Calculated properties

When unstrained Nb3Pt (Pm-3n) is measured, the volume is 17.16 Å³/atom (diffraction). With HSE06, we obtain for A15 Nb3Pt in Pm-3n (-3% biaxial strain in the (110) plane) a V/N of 17 Å3/atom.
With PET-OMat-S (machine-learned potential), we obtain for NiFe13 in Amm2 (+1.5% biaxial strain parallel to (100)) a V/N of 11 Å3/atom.
Calculations on La3Zn4Sn2 in C2/m with PET-OMat-S (machine-learned potential) yield a V/N of 26 Å3/atom.
Calculations on Ga3BN3P in Cm with GGA-PBEsol yield a V/N of 12 Å3/atom.
Calculations on RuTa5Ge2 in P-4m2 with r²SCAN yield a V/N of 16 Å3/atom.
With PET-OMat-S (machine-learned potential), we obtain for AgCoTi6 in I4/mmm a V/N of 16 Å3/atom.
Calculations on Ga2AlIn3P3Sb3 in P31m (P31m ordered phase, 67% dissimilar pairs) with r²SCAN yield a V/N of 27 Å3/atom.
Calculations on VHfSe2Te2 in Cm with r2SCAN+D3(BJ) yield a V/N of 26 Å3/atom.